formula, space group, system, functional, remark, result, observed
Mo₃Pt₅, Pmm2, "+3.6% uniaxial strain along [100], other dimensions held", SG4, -, theoretical E_gap 0.00 eV, -
Mn₆CN₂, P3̄1m, at 10 GPa, HSE06 hybrid DFT, -, DOS near EF (about ±0.2 eV) 0.348 states/eV per atom; spin polarization near the Fermi level -42.30 %; max. atomic spin moment ms 3.247 μB, -
RuAsTe, P2₁, -, r2SCAN meta-GGA, -, ρ 8.433 g/cm3; avg. NN distance rNN 2.509 Å; cell parameter a 6.368 Å; b-axis lattice constant 6.332 Å; unit cell dimension c 6.457 Å; lattice parameter β (conventional cell) 113.3 degrees, "RuAsTe (arsenopyrite type, P21/c): density = 8.58 g/cm³ (298 K, X-ray density)"
CoPd₂NiSi₄, Pm, -, r2SCAN+rVV10, doubtful: it includes the strain energy of another functional's geometry, formation energy -0.47 eV per atom, -
C₂₂H₂₄S₂, P1̄, at 3 GPa, r2SCAN+rVV10, doubtful, orientationally averaged effective hole mass (harmonic average) 1.688 m_0, -
FeCo₄Ni₃, Pmm2, -, DFT (PBEsol), -, lowest zone-center optical phonon frequency (negative if imaginary) 81.87 cm-1, -
C₄H₃N₃, Pc, at 6 GPa, HSE06+D3(BJ), -, theoretical E_gap 5.22 eV, -
ordered Zr₀.₅Ti₀.₅TaN₂, Pmm2, -1% biaxial strain in the (001) plane, DFT (PBEsol), -, theoretical E_gap 0.00 eV, -
MoNi₃, Pmmm, -, PET-OMat-S (machine-learned potential), -, volume 11.9 Å3/atom, MoNi3 (Pmmn): volume = 11.90 Å³/atom (diffraction)
AgAlOSe, P4/nmm, -, r2SCAN+rVV10, -, volume 15.2 Å3/atom, -
Ta₄NbFe, C2/m, -, r2SCAN+rVV10, -, magnetic moment 0.09 μB per atom, -
BaMgTe2, P4/mmm, -, DFT (PBEsol), -, elastic stiffness c44 10.76 GPa; Poisson's ratio (Voigt–Reuss–Hill average) 0.284; longitudinal wave velocity of the polycrystalline aggregate 3.525 km s⁻¹; isotropic aggregate VS 1.936 km s⁻¹; Debye temperature (elastic) 195.8 K, -
ZrNbSe₂Te₂, P3m1, -, rVV10, -, volume 26.9 Å3/atom, -
AuSn₄InSb₄, P2, -, PET-OMat-S (machine-learned potential), -, formation energy 0.07 eV per atom, -
ScB4N5, Imm2, -, mTASK, doubtful, average electron effective mass 0.76 m_0, -
CoAgNi₅, R3m, -, r2SCAN meta-GGA, -, formation energy 0.15 eV per atom, -
Co₃Pd₂Ge₃, P3m1, -, PBEsol+DMFT, -, maximum dynamically screened moment of a d shell in the paramagnetic state 0.682 μB; instantaneous d-shell moment (maximum over sites) 1.550 μB; quasiparticle mass renormalisation 1.991, -
tetragonal yttrium oxyfluoride, P4/nmm, on the lattice of PuOF, HSE06 hybrid DFT, -, theoretical lowest direct bandgap 6.457 eV, unstrained YOF (R-3m): band gap = 7.2 eV (powder)
C₂Cl₄N₃P, Cmcm, at 2 GPa, r2SCAN+D3(BJ), -, longest Cl–neighbour distance in the first coordination sphere 1.966 Å; volume change -10.55 %, -
carbon dioxide, P6₃22, -, HSE06 hybrid DFT, -, theoretical E_gap 7.73 eV, -
MgY₂Te₄, R3̄m, on the lattice of MgBi2Te4, r2SCAN+D3(BJ), -, compression modulus 29 GPa, -
Zn₃SbI₃, Pm, -, HSE12, -, theoretical E_gap 2.12 eV, -
ordered PbZn₂S₀.₅Se₂.₅, Cm, on the lattice of Cd2Zn4SSe5, HSE06 hybrid DFT, -, theoretical lowest direct bandgap 2.031 eV, -
SrAu3Ga, I4mm, -, DFT (PBEsol), -, DOS near EF (about ±0.2 eV) 0.423 states/eV per atom, -
Mg2Zn3SeSTe3, C2221, -, r2SCAN+D4, -, average electron effective mass 0.18 m_0, -
Ti2InGe, P4/mmm, -, HSE12s, -, DOS near EF (about ±0.2 eV) 0.325 states/eV per atom; average band velocity magnitude at EF 5.962 10⁵ m/s, -
Ti₅VAg₈, Cmmm, +2.4% biaxial strain in the (001) plane, DFT (PBEsol), not the ground state, DOS near EF (about ±0.4 eV) 0.756 states/eV per atom; spin polarization near the Fermi level 14.37 %; max. atomic spin moment ms 2.076 μB; strain-induced change in total energy 14.47 meV atom⁻¹; mean in-plane stress σ∥ (positive = tensile) 5.543 GPa, -
Mn₅FeCo₄, P4/mmm, -, DFT (PBEsol), -, isotropic aggregate VS 3.639 km s⁻¹; Debye temperature (elastic) 543.4 K, -
ZnV2Se4, C2/m, -, r2SCAN meta-GGA, -, volume 18.6 Å3/atom, -
FeTa₂Ga₂, P4/mbm, -, optB88-vdW, -, theoretical E_gap 0.00 eV, -
MnNi, Cmmm, -, DFT (PBEsol), doubtful, magnetic moment 0.74 μB per atom, -
Sc₄CSeS₂, P1̄, -1.2% biaxial strain in the (001) plane, r2SCAN meta-GGA, -, cell parameter a 7.094 Å; b-axis lattice constant 7.178 Å; unit cell dimension c 7.335 Å; ρ 4.124 g/cm3; avg. NN distance rNN 2.445 Å; minimum first-shell distance around C 2.301 Å, -